With r2SCAN meta-GGA, we obtain for Al₃Cu₂ [P-3m1, No. 164] (-2% biaxial strain parallel to (0001)) a volume of 14.1 Å³ per atom. Calculations on antifluorite Na₂O with DFT-LDA yield a volume of 13.3 Å³ per atom. Experiment gives it a volume of 14.25 Å³/atom (diffraction). Calculations on antifluorite Li₂S [Fm-3m, No. 225] with DFT (PBEsol) yield a volume of 15.1 Å³ per atom. When it is measured, the volume is 15.62 Å³/atom (diffraction). Calculations on ZrW3N4 [Pm-3m] with DFT (PBE) yield a volume of 10.8 Å³ per atom. With MEAM (force field), we obtain for hcp Y [P6₃/mmc, No. 194] (-0.75% biaxial strain parallel to (11-20)) a volume of 32.9 Å³ per atom. As measured, unstrained Y (P63/mmc) has a volume of 33.18 Å³/atom (diffraction). With DFT (PBEsol), we obtain for NaAsCO [R3m, No. 160] a volume of 29.8 Å³ per atom. Calculations on L12 Cu₃Au with DFT-LDA yield a volume of 12.5 Å³ per atom. As measured, it has a volume of 13.08 Å³/atom (diffraction). With DFT (PBE), we obtain for Sn₂Au [Fm-3m, No. 225] a volume of 26.6 Å³ per atom. Measurements on Sn2Au (Pbca) find a volume of 23.72 Å³/atom (diffraction). Calculations on ScIn3N4 [P3m1] with PET-OMAD-S (machine-learned potential) yield a volume of 15.1 Å³ per atom. With DFT-LDA, we obtain for NaCl-type CsH a volume of 28.2 Å³ per atom. Experimentally, it has a volume of 32.40 Å³/atom (diffraction). With DFT (PBE), we obtain for wurtzite ZnS (-0.75% biaxial strain parallel to (0001)) a volume of 20.0 Å³ per atom. Measurements on unstrained ZnS (P63mc) find a volume of 19.81 Å³/atom (diffraction). Calculations on AuK₂P [Cmcm, No. 63] with DFT-LDA yield a volume of 25.7 Å³ per atom. Measurements on it find a volume of 27.90 Å³/atom (diffraction). With DFT (PBEsol), we obtain for AlInN₂ [P3m1, No. 156] a volume of 12.9 Å³ per atom. Calculations on delafossite GaCuO₂ (at a pressure of 5 GPa) with DFT (PBEsol) yield a volume of 10.6 Å³ per atom. Measurements on GaCuO2 (R-3m) at ambient pressure find a volume of 11.32 Å³/atom (diffraction). Calculations on half-Heusler AlLiSi (at a pressure of 2.5 GPa) with SevenNet-l3i5 (machine-learned potential) yield a volume of 16.8 Å³ per atom. Experimentally, AlLiSi (F-43m) at ambient pressure has a volume of 17.38 Å³/atom (diffraction). With DFT (PBEsol), we obtain for zinc-blende GaSb [F-43m] a volume of 28.6 Å³ per atom. Calculations on rhombohedral TiBaO₃ [R3m, No. 160] (+1% biaxial strain parallel to (0001)) with rigid-ion Morse (force field) (remark: doubtful) yield a volume of 13.0 Å³ per atom. In the lab, unstrained TiBaO3 (R3m) shows a volume of 12.84 Å³/atom (diffraction). Calculations on TaWN [P3m1] with DFT (PBEsol) yield a volume of 12.6 Å³ per atom. With PET-OMat-S+D3(BJ) (machine-learned potential), we obtain for AlBNP [P3m1, No. 156] (at a pressure of 8 GPa) a volume of 10.9 Å³ per atom. With DFT (PBEsol), we obtain for CuAu-ordered AlGaN₂ (+1% biaxial strain parallel to (001)) a volume of 11.0 Å³ per atom. With DFT (PBEsol), we obtain for SnSi3 [P-4m2] a volume of 23.2 Å³ per atom. Calculations on fcc Ca [Fm-3m] with PET-OMAD-S (machine-learned potential) yield a volume of 40.5 Å³ per atom. Measurements on it find a volume of 43.34 Å³/atom (diffraction). Calculations on cubic HgF₂ with DFT (PBEsol) yield a volume of 14.2 Å³ per atom. In experiments on it, the volume is 14.17 Å³/atom (diffraction). Calculations on B20 AlPt with DFT (PBE) yield a volume of 14.8 Å³ per atom.